When TiCuAl₂ (P4/mmm) is calculated with PET-OMAD-S (machine-learned potential), the volume is 14.3 Å³/atom.
We ran r2SCAN+SOC on Sc₂Zr₂CoNiZn₂ (I4mm) and found that its volume is 17.1 Å³/atom.
We ran DFT (r2SCAN) on Sr₅Al (R32) and found that its volume is 45.6 Å³/atom.
We ran SCAN on rubidium dibromoiodide (R3̄m) and found that its volume is 37.6 Å³/atom.
We ran DFT (LDA) on Sn₅Si₃ (Cm) and found that its volume is 27.5 Å³/atom.
We ran DFT (PBEsol) on B₅N₂P₂As (I4̄m2) (at 5 GPa) and found that its volume is 9.3 Å³/atom.
When Ru₃Al₅ (P4mm) is calculated with DFT (PBEsol), the volume is 14.6 Å³/atom.
We ran optB88-vdW on Ca₂IrCuN₂ (Pmmm) and found that its volume is 16.2 Å³/atom.
When CoIrSb2Te2 (P21) is calculated with vdW-DF3-opt1, the volume is 21.3 Å³/atom.
We ran r2SCAN+D4 on barium metaphosphate (P3̄1m) and found that its volume is 11.7 Å³/atom. Experiment gives BaP2O6 (P212121) a volume of 14.08 Å³/atom (diffraction).
When ReIr₅ (Cmmm) (+1.5% biaxial strain in the (001) plane) is calculated with hybrid DFT (HSE06), the volume is 14.3 Å³/atom.
We ran PET-MAD-S 1.6+D3(BJ) (machine-learned potential) on Cd2Hg3STe4 (Cm) (-1.6% uniaxial strain along [010]) and found that its volume is 32.5 Å³/atom.
When Cr₂Pt₄NiPd (I4/mmm) is calculated with SevenNet-l3i5 (machine-learned potential), the volume is 14.4 Å³/atom.
When Ba₂ScBiO₆ (R3̄) is calculated with hybrid DFT (HSE06) (remark: doubtful), the volume is 14.6 Å³/atom.
When InBN₂ (P4̄m2) (-1.5% uniaxial strain along [001]) is calculated with MS2, the volume is 9.9 Å³/atom.
We ran hybrid DFT (HSE06) on In₂Ga₃N₂As₃ (Imm2) and found that its volume is 19.5 Å³/atom.
When KHS (I4/m) is calculated with DFT (r2SCAN), the volume is 20.5 Å³/atom.
We ran PET-OMAD-S (machine-learned potential) on cadmium silicon phosphide (I4̄2d) (+1.5% uniaxial strain along [100]) and found that its volume is 21.0 Å³/atom.
When Sr₄SiGeO₈ (F222) is calculated with hybrid DFT (HSE06), the volume is 15.6 Å³/atom.
When chalcopyrite MgSiP2 (I-42d) (at 1 GPa) is calculated with PBEsol+D3(BJ), the volume is 19.9 Å³/atom. In experiments on MgSiP2 (I-42d) at ambient pressure, the volume is 20.65 Å³/atom (diffraction).
When Pb₂MgS₃ (P3̄m1) is calculated with mBEEF, the volume is 23.5 Å³/atom.
When AgAlSnTe₄ (I4̄) is calculated with MACE-MPA-0 (machine-learned potential), the volume is 34.7 Å³/atom.
When PbB₂HfS₆ (R3̄) is calculated with DFT (r2SCAN), the volume is 22.0 Å³/atom.
We ran DFT (PBEsol) on AgIn2AsS2 (I-4m2) (at 1 GPa) and found that its volume is 24.9 Å³/atom.
When Ba₄CoCuO₆ (C2/m) is calculated with hybrid DFT (HSE06), the volume is 17.5 Å³/atom.
We ran hybrid DFT (HSE06) on K₃Na₆As₂P (Immm) (-1.5% biaxial strain in the (010) plane) and found that its volume is 24.0 Å³/atom.
When Ta₃MoAsP₃ (Amm2) is calculated with DFT (r2SCAN), the volume is 15.9 Å³/atom.
When potassium cyanide (Pmmn) is calculated with DFT (LDA), the volume is 20.1 Å³/atom.
We ran rVV10 on hafnium trisulfide (P2₁/m) (+1% uniaxial strain along [100]) and found that its volume is 21.2 Å³/atom.
When Sc₂InGaN₄ (Pm) is calculated with PBE0, the volume is 13.8 Å³/atom.
When GaBP₂ (P4̄m2) is calculated with DFT (LDA), the volume is 15.4 Å³/atom.
We ran HISS on LiZrRhSn (F4̄3m) and found that its volume is 16.4 Å³/atom.